Calculated properties

crystal, symmetry, case, method, result, measured
C8H8Br4, P21/c, +2.25% biaxial strain in the (001) plane, HSE06+D3, longest distance from H to its first shell of neighbours 1.097 Å; strain normal to the (001) plane -1.462 %, -
Kr, R-3m, -, DD-RSH-CAM, calculated smallest direct gap 12.58 eV, Kr (Fm-3m): optical gap 10.17 eV (n=1 exciton in vacuum-ultraviolet absorption)
Sc2InGa2N5, R3m, at 6 GPa, r²SCAN, volume 10.6 Å³ per atom, -
SbS2H, R3m, -, r²SCAN, density of states within about 0.2 eV of the Fermi level 0.626 states/eV per atom; mean Fermi velocity 4.369 10⁵ m/s, -